{"formula": "strontium titanium ruthenium oxide Sr2TiRuO6", "sg": "I4/m", "case": "under 20 GPa pressure", "xc": "HSE06", "average DOS within approximately ±0.2 eV of the Fermi level [states/eV per atom]": 0.157, "spin polarisation of the electronic states near the Fermi level [%]": -100, "maximum site-projected spin moment [μ_B]": 1.253}
{"formula": "2H-niobium disulfide", "case": "+2% [11-20] uniaxial strain", "xc": "LDA", "average DOS within approximately ±0.2 eV of the Fermi level [states/eV per atom]": 0.932, "elastic strain energy [meV per atom]": 3.832, "uniaxial tensile stress (negative in compression) [GPa]": 3.357}
{"formula": "AuC4CsN4Rb2", "sg": "Cc", "xc": "vdW-DF-C09", "remark": "doubtful: the cell isn't fully relaxed", "formation energy per atom [eV/atom]": -0.25}
{"formula": "CaClCsI3Rb", "sg": "Imm2", "xc": "MACE-MPA-0 (machine-learned potential)", "remark": "doubtful: the cell and its end members may not have kept one structure", "mixing enthalpy with respect to Immm Cs2CaClI3 and Immm Rb2CaClI3 [meV per atom]": 1.032}
{"formula": "zirconium titanium oxide ZrTi2O", "sg": "Cmmm", "xc": "OFR2", "formation energy per atom [eV/atom]": -1.52}
{"formula": "Mo2SSe2Te", "sg": "R3m", "case": "under biaxial strain of +1.2% in the (0001) plane", "xc": "r2SCAN+D3(BJ)-ATM", "elastic strain energy [meV per atom]": 4.000, "half-trace of the in-plane stress tensor (compression negative) [GPa]": 2.486}
{"formula": "ordered Mg0.8Zn0.2S", "sg": "R3m", "xc": "SevenNet-l3i5 (machine-learned potential)", "formation energy per atom [eV/atom]": -1.29}
{"formula": "BrClLuScTe2", "sg": "Pmm2", "case": "under biaxial strain of -1.5% in the (001) plane", "xc": "rVV10", "remark": "without LO-TO splitting", "top zone-centre optical mode [cm-1]": 266}
{"formula": "tantalum titanium indium boride TaTi2InB", "sg": "P4/mmm", "xc": "HSE06", "formation energy per atom [eV/atom]": -0.36}
{"formula": "Al3As2InSb2", "sg": "R3m", "case": "under biaxial strain of -1.5% in the (0001) plane", "xc": "GGA-PBEsol", "calculated bandgap energy [eV]": 0.39}
{"formula": "titanium silicide Ti2Si", "sg": "I4/mcm", "xc": "r2SCAN+SOC", "formation energy per atom [eV/atom]": -0.72}
{"formula": "indium gallium selenide InGaSe3", "sg": "Cmc21", "xc": "PBEsol+D3(BJ)", "reciprocal of the direction-averaged inverse hole effective mass [m_0]": 0.603}
{"formula": "Hg6SSe5", "sg": "P3m1", "xc": "Stillinger-Weber (force field)", "C44 [GPa]": 17.68, "Hill-averaged Poisson ratio": 0.339, "longitudinal sound velocity vl (polycrystalline) [km/s]": 3.134, "polycrystalline transverse sound velocity [km/s]": 1.549, "Debye temperature ΘD from the average sound velocity [K]": 171.3}
{"formula": "mercury zinc selenide Hg2ZnSe3", "sg": "Cm", "xc": "HSE06", "calculated bandgap energy [eV]": 0.34}
{"formula": "VCu", "sg": "P4/nmm", "case": "at 16 GPa", "xc": "LDA", "average DOS within approximately ±0.2 eV of the Fermi level [states/eV per atom]": 1.032, "average Fermi velocity [10⁵ m/s]": 2.546}
{"formula": "MoS3TeW", "sg": "P3m1", "xc": "HSE06+D3(BJ)", "volume per atom [A^3/atom]": 18.1}
{"formula": "Ag2BaSe2SiTe2", "sg": "C2", "xc": "GGA-PBEsol", "remark": "without LO-TO splitting", "top zone-centre optical mode [cm-1]": 403}
{"formula": "Au2CdZn3AlGaS8", "sg": "P1", "xc": "MACE-MPA-0 (machine-learned potential)", "volume per atom [A^3/atom]": 21.9}
{"formula": "MnCo2Sn", "sg": "Fm-3m", "case": "-3% uniaxial strain along [110]", "xc": "GGA-PBEsol", "volume per atom [A^3/atom]": 12.7, "experiment": "unstrained MnCo2Sn (Fm-3m): volume = 13.57 Å³/atom (diffraction)"}
{"formula": "Ca4ClHN2", "sg": "R-3m", "xc": "PBE0", "incompressibility [GPa]": 58}
{"formula": "platinum nickel aluminum germanide Pt2Ni4Al3Ge3", "sg": "I4/mmm", "xc": "SevenNet-l3i5 (machine-learned potential)", "remark": "doubtful: it relaxed to a cell whose proportions differ from the given one's by over 8%", "volume per atom [A^3/atom]": 13.3}
{"formula": "Ni5Al", "sg": "Cmmm", "case": "-4.5% uniaxial strain along [001], other dimensions held", "xc": "GGA-PBEsol", "minimum optical phonon frequency ω_min at the Γ point (imaginary modes negative) [cm-1]": 188.4}
{"formula": "lithium yttrium palladium germanide LiYPdGe", "sg": "F-43m", "xc": "GGA-PBEsol", "formation energy per atom [eV/atom]": -0.77}
{"formula": "BiSSbSe2", "sg": "P3m1", "xc": "HSE06+D3(BJ)", "calculated bandgap energy [eV]": 0.44}
{"formula": "beryllium mercury zinc telluride Be2HgZnTe4", "sg": "P3m1", "xc": "GGA-PBEsol", "remark": "doubtful", "direction-averaged optical dielectric constant": 9.309, "static refractive index n(0) averaged over directions": 3.051}
{"formula": "iodine monofluoride", "sg": "P21/c", "xc": "rVV10", "volume per atom [A^3/atom]": 25.1}
{"formula": "silver lead bromide AgPb2Br5", "sg": "C2/c", "case": "under 1.5 GPa pressure", "xc": "r²SCAN", "volume per atom [A^3/atom]": 28.5, "experiment": "AgPb2Br5 (C2/c) at ambient pressure: volume = 29.22 Å³/atom (diffraction)"}
{"formula": "Sr-Ga compound SrGa5", "sg": "P6/mmm", "xc": "GGA-PBEsol", "volume per atom [A^3/atom]": 20.3}
{"formula": "Hf2TaVC4", "sg": "Cmmm", "xc": "v2-sregTM", "average DOS within approximately ±0.2 eV of the Fermi level [states/eV per atom]": 0.408}
{"formula": "high-pressure clinoenstatite (MgSiO3)", "sg": "C2/c", "case": "-0.75% biaxial strain in the (001) plane", "xc": "HSE06", "calculated smallest direct gap [eV]": 6.828, "elastic strain energy [meV per atom]": 0.778, "half-trace of the in-plane stress tensor (compression negative) [GPa]": -1.631, "experiment": "unstrained MgSiO3 (enstatite, Pbca): band gap = 8.8 eV (300 K, normal-incidence specular reflectance)"}
{"formula": "CdMg4S4Se", "sg": "I-4m2", "xc": "SevenNet-0 (machine-learned potential)", "incompressibility [GPa]": 52}
{"formula": "Li-Ru compound Li3Ru", "sg": "P63/mmc", "case": "lattice fixed to that of Mg3Ru", "xc": "PBEsol+SOC", "average DOS within approximately ±0.2 eV of the Fermi level [states/eV per atom]": 1.048, "maximum site-projected spin moment [μ_B]": 1.284, "maximum on-site orbital magnetic moment (absolute value) [μ_B]": 0.288}